First-principles data

We ran optB86b-vdW on Cd5S3Se2 [I-4m2] (+1% uniaxial strain along [001]) and found that its calculated lowest direct bandgap is 0.660 eV.
We ran PBEsol on InAsO4 [I4_1/amd] and found that its calculated lowest direct bandgap is 1.719 eV.
When BaAs2B2O7 [R32] is calculated with HSE06, the calculated lowest direct bandgap is 5.550 eV.
When In3Al2P3As2 [R3m] is calculated with r2SCAN, the calculated lowest direct bandgap is 1.146 eV.
When RbK2LuBr6 [R3] is calculated with r²SCAN+SOC, the calculated lowest direct bandgap is 5.108 eV.
When Ca2HgO2Cl2 [C2/m] is calculated with evGW@r²SCAN, the calculated lowest direct bandgap is 6.817 eV.
When cubic Cs2AgBiBr6 is calculated with HSE06, the calculated lowest direct bandgap is 3.259 eV. In experiments on Cs2AgBiBr6 (Fm-3m), the smallest direct gap is 2.5 eV (film, optical absorption).
We ran HSE12s on zincblende InN (-4.5% biaxial strain in the (110) plane, other dimensions held) and found that its calculated lowest direct bandgap is 0.937 eV, its strain energy is 78.87 meV atom⁻¹ and its average in-plane stress (tensile positive) is -19.35 GPa. As measured, unstrained InN (zincblende, F-43m) has a band gap of 0.61 eV (direct).
When In3AlP3As [Cm] is calculated with HISS, the calculated lowest direct bandgap is 2.042 eV.
We ran rMS-RPBEl on YAlO3 perovskite and found that its calculated lowest direct bandgap is 6.040 eV.
We ran HSE06 on RbLiGeF6 [P312] and found that its calculated lowest direct bandgap is 8.706 eV.
We ran HSEsol on YTaO4 [Cmc2_1] (on the lattice of LaTaO4) and found that its calculated lowest direct bandgap is 5.306 eV. In experiments on unstrained YTaO4 (C2/c), the band gap is 5.0 eV (transmittance).